formula	symmetry	system	theory	average volume per atom [Å³/atom]	observed
copper indium oxide	#160	+0.75% uniaxial strain along [11-20]	PET-OMAD-S (machine-learned potential)	13	unstrained CuInO2 (R-3m): volume = 13.60 Å³/atom (diffraction)